Computed values

Calculations on alpha-ZrSi with revPBE yield a cell volume per atom of 18.0 A^3/atom. In experiments on it, the volume is 17.41 Å³/atom (diffraction). Calculations on Lu5In3 (space group P63/mcm) with SCAN yield a cell volume per atom of 26.2 A^3/atom.